First-principles data

According to HSE06 hybrid DFT, Mg4ZnS3Se2 in R3m has a theoretical minimum direct energy gap of 3.268 eV. At the sX-LDA level, Rb2PdH6 in Fm-3m shows a theoretical minimum direct energy gap of 3.729 eV. At the DSH level, RbNbO3 in R3m (on the lattice of KNbO3) shows a theoretical minimum direct energy gap of 5.364 eV. According to LC-ωPBE, Ba2ZrTiO6 in Fm-3m has a theoretical minimum direct energy gap of 9.213 eV. In experiments on unstrained MoSe2 (P63/mmc), the smallest direct gap is 1.57 eV (300 K, A exciton transition energy, exciton binding not added). According to r2SCAN+D3(BJ), 3R-MoSe2 in R3m (-2.4% uniaxial strain along [0001], other dimensions held) has a theoretical minimum direct energy gap of 1.554 eV. In experiments on unstrained SnCl2 (Pnma), the band gap is 3.9 eV. According to r2SCAN+rVV10, SnCl2 in C2/m (+2.4% biaxial strain in the (100) plane) has a theoretical minimum direct energy gap of 2.713 eV. At the B3LYP level, BeCd3Te3S in Cm (on the lattice of BeZn3Te3S) shows a theoretical minimum direct energy gap of 2.554 eV. At the r2SCAN+rVV10 level, PdSe2Br6 in P-1 (at 1 GPa) shows a theoretical minimum direct energy gap of 1.348 eV. At the DD-r2SCANH level, BaSnTeO6 in P-6c2 shows a theoretical minimum direct energy gap of 6.381 eV. In experiments on TaNO (C2/m), the smallest direct gap is 2.59 eV (powder, optical). According to DFT-LDA, TaNO in I41md has a theoretical minimum direct energy gap of 1.816 eV. According to HSE06 hybrid DFT, Rb2CuAuC4 in Pmmm (at 1.5 GPa) has a theoretical minimum direct energy gap of 2.887 eV. According to WC, ordered In0.25Al0.75Sb in P-43m has a theoretical minimum direct energy gap of 0.848 eV. According to TASK, TlCdFBr2 in P21/m (+1% biaxial strain in the (001) plane, other dimensions held) has a theoretical minimum direct energy gap of 4.950 eV. At the optB88-vdW level, CaGa2S2Se2 in Cccm (on the lattice of SrGa2S2Se2) shows a theoretical minimum direct energy gap of 2.092 eV. According to GW (G0W0@r2SCAN), BaSb2O4 in R-3m has a theoretical minimum direct energy gap of 3.570 eV. According to HSE06 hybrid DFT, HgZn3SeTe3 in R3m has a theoretical minimum direct energy gap of 0.715 eV. At the TASK level, Ge3SeTe2 in P3m1 shows a theoretical minimum direct energy gap of 1.024 eV. In experiments on unstrained ZnTe (F-43m), the band gap is 2.2 eV (approximate). According to HSE06 hybrid DFT, sphalerite ZnTe (+1.5% shear strain between [001] and [110]) has a theoretical minimum direct energy gap of 2.194 eV. At the MS2 level, SICl in P1 shows a theoretical minimum direct energy gap of 1.881 eV. According to PBE0-1/3, P2Te5 in Fdd2 has a theoretical minimum direct energy gap of 2.462 eV. According to HSE06 hybrid DFT, Cu2HgGeS2Te2 in Fmm2 (remark: doubtful) has a theoretical minimum direct energy gap of 0.635 eV. At the r2SCAN meta-GGA level, Ti2Ge3C5 in P3m1 shows a theoretical minimum direct energy gap of 1.762 eV. At the evGW0@PBEsol level, AuBS2 in P21 (on the lattice of AgBS2) shows a theoretical minimum direct energy gap of 1.534 eV. At the SCAN0 level, MgSn2S2Se in Immm (on the lattice of MgPb2S2Se) shows a theoretical minimum direct energy gap of 2.048 eV.